TiNbN2 (Imma, #74)
functional: r2SCAN
D(E) averaged from about 0.4 eV below to about 0.4 eV above EF: 0.425 states/eV per atom

BeZnSeTe (P3m1, #156), +1.5% biaxial strain in the (0001) plane, other dimensions held
functional: PBE0@PBE
calculated electronic band gap: 2.67 eV

Ni2Zn2SbAs (P4mm, #99), -1% uniaxial strain along [001]
functional: PBEsol
D(E) averaged from about 0.2 eV below to about 0.2 eV above EF: 0.402 states/eV per atom
strain energy: 0.480 meV atom⁻¹
uniaxial tensile stress (negative in compression): -1.389 GPa

tungsten trioxide (WO3) (Pm-3m, #221), +0.8% biaxial strain in the (111) plane
functional: PBE
mean atomic volume: 14.2 Å^3/atom
experiment: unstrained WO3 (P21/c): volume 13.24 Å³/atom (diffraction)

WZ indium arsenide, on the lattice of InP
functional: PBE
GH: 23.47 GPa
Hill-averaged Young's modulus: 64.17 GPa
stiffness matrix element C11: 114.4 GPa
stiffness matrix element C12: 69.91 GPa
stiffness matrix element C13: 54.97 GPa
stiffness matrix element C33: 136.0 GPa
experiment: unstrained InAs (F-43m): shear modulus 28 GPa, Young's modulus 76 GPa (polycrystal)

PbGa2O4 (Cc)
functional: PBEsol
unit-cell parameter a: 5.254 Å
lattice parameter b: 9.373 Å
cell parameter along the c axis: 8.563 Å
crystal density: 6.468 g cm⁻³
average nearest-neighbor distance: 1.906 Å
β angle of the conventional unit cell: 90.00 degrees

Ca2PbSnF8 (P4mm, #99)
functional: optB88-vdW
mean atomic volume: 16.0 Å^3/atom

AuInSeTe (R3m, #160), +2.4% uniaxial strain along [0001]
functional: MACE-MPA-0 (machine-learned potential)
mean atomic volume: 33.6 Å^3/atom

vacancy-ordered double perovskite rubidium hexabromostannate (Fm-3m, #225), -1.5% biaxial strain in the (001) plane
functional: GLLB-SC
remark: doubtful
harmonic mean of the directional hole effective masses: 1.220 m0

wurtzite gallium arsenide, -0.75% uniaxial strain along [0001]
functional: PW91
strain energy: 0.603 meV atom⁻¹
uniaxial tensile stress (negative in compression): -1.019 GPa

Hf3Ru3BiAs2 (P3, #143)
functional: PBEsol
D(E) averaged from about 0.2 eV below to about 0.2 eV above EF: 0.476 states/eV per atom

InGa5N6 (Cm, #8)
functional: PET-OMAD-S (machine-learned potential)
mean atomic volume: 12.0 Å^3/atom

BeY2P2S (P-6m2, #187)
functional: SevenNet-0 (machine-learned potential)
mean atomic volume: 25.0 Å^3/atom

Fe3Ni (Pm-3m, #221), on the lattice of Fe3Pt
functional: PBEsol
D(E) averaged from about 0.2 eV below to about 0.2 eV above EF: 1.238 states/eV per atom
mean carrier speed at the Fermi energy: 2.771 10⁵ m/s
electron spin polarization in an energy window around EF: -71.40 %
maximum spin magnetic moment on a single atom: 2.648 μB

CoPtPdNi (Pm, #6)
functional: PBE
remark: doubtful: it includes the strain energy of another functional's geometry
formation enthalpy: -0.01 eV/atom

cubic zinc selenide, +1% biaxial strain in the (001) plane, other dimensions held
functional: PBE
remark: without LO-TO splitting
maximum zone-center phonon frequency (no LO-TO splitting): 189 cm-1
experiment: unstrained ZnSe (zinc blende, F-43m): highest zone-centre phonon 205 cm⁻¹ (powder, 300 K, Raman scattering)

HfZrSe4, sheet, +3% uniaxial strain along a shortest lattice vector
functional: r2SCAN
calculated electronic band gap: 0.75 eV

TiWO5 (C2, #5)
functional: mBJ
remark: doubtful
electron band mass: 2.14 m0

RuCoNiSi6 (P3m1, #156), -1.5% uniaxial strain along [0001]
functional: PBE
D(E) averaged from about 0.2 eV below to about 0.2 eV above EF: 0.372 states/eV per atom
strain energy: 1.695 meV atom⁻¹
uniaxial tensile stress (negative in compression): -2.816 GPa

tin dioxide (SnO2) (C2221, #20)
functional: PET-OMAD-S (machine-learned potential)
mean atomic volume: 22.3 Å^3/atom
experiment: SnO2 (P42/mnm): volume 11.91 Å³/atom (diffraction)

indium sulfide (In2S3) (R-3c, #167)
functional: PBE
calculated smallest direct gap: 0.500 eV
experiment: In2S3 (β, tetragonal, spinel type, I41/amd): smallest direct gap 2.03 eV

antiperovskite Ca3SnO (Pm-3m, #221)
functional: PBEsol
unit-cell parameter a: 4.773 Å
crystal density: 3.893 g cm⁻³
average nearest-neighbor distance: 2.584 Å
minimum first-shell coordination distance d_min of Sn: 3.375 Å
longest Sn–neighbour distance in the first coordination sphere: 3.375 Å
experiment: a = 4.83 Å (cubic antiperovskite)

Pb4SeTe3 (P4/mmm, #123)
functional: PBEsol
mean atomic volume: 32.0 Å^3/atom

C15 CaNi2 (Fd-3m, #227), at 1.5 GPa
functional: optB88-vdW
mean atomic volume: 15.1 Å^3/atom